{"compound": "dizirconium silicide (Zr2Si)", "space_group": "P63/mmc, no. 194", "method": "vdW-DF3-opt2", "volume [Å³/atom]": 19, "measured": "Zr2Si (I4/mcm): volume = 19.39 Å³/atom (diffraction)"}
{"compound": "LuPt2Si2", "space_group": "I4/mmm", "method": "PBEsol", "volume [Å³/atom]": 16, "measured": "volume = 16.67 Å³/atom (diffraction)"}
{"compound": "cesium beryllium arsenide CsBeAs", "space_group": "P-6m2, no. 187", "method": "MACE-MPA-0 (machine-learned potential)", "volume [Å³/atom]": 27}
{"compound": "TiMn2 intermetallic", "space_group": "I4/mmm, no. 139", "method": "HSE06", "volume [Å³/atom]": 12, "measured": "TiMn2 (P63/mmc): volume = 13.38 Å³/atom (diffraction)"}
{"compound": "Ti3Zn", "space_group": "Pm-3n", "method": "vdW-DF-C09", "volume [Å³/atom]": 15}
{"compound": "magnesium zinc oxide Mg3ZnO4", "space_group": "P4/nmm, no. 129", "system": "-0.75% biaxial strain in the (001) plane", "method": "r2SCAN", "volume [Å³/atom]": 9}
{"compound": "TiCu4ZnAl2 intermetallic", "space_group": "P4/mmm, no. 123", "method": "LDA", "volume [Å³/atom]": 13}
{"compound": "potassium thallium bromide KTl3Br4", "space_group": "Pm-3m, no. 221", "method": "PET-OMAD-S (machine-learned potential)", "volume [Å³/atom]": 35}
{"compound": "Fe6Pt4NiPd intermetallic", "space_group": "I4/mmm, no. 139", "method": "PBEsol", "volume [Å³/atom]": 13}
{"compound": "W2Mo2S7Se", "space_group": "P3m1, no. 156", "system": "+0.75% biaxial strain in the (0001) plane", "method": "SCAN+rVV10", "volume [Å³/atom]": 19}
{"compound": "Al5N2P2As", "space_group": "R3m, no. 160", "system": "-2% uniaxial strain along [1-100]", "method": "PET-OMat-S (machine-learned potential)", "volume [Å³/atom]": 17}
{"compound": "MnFe2Al3 intermetallic", "space_group": "P4/mmm, no. 123", "method": "HSE06", "volume [Å³/atom]": 13}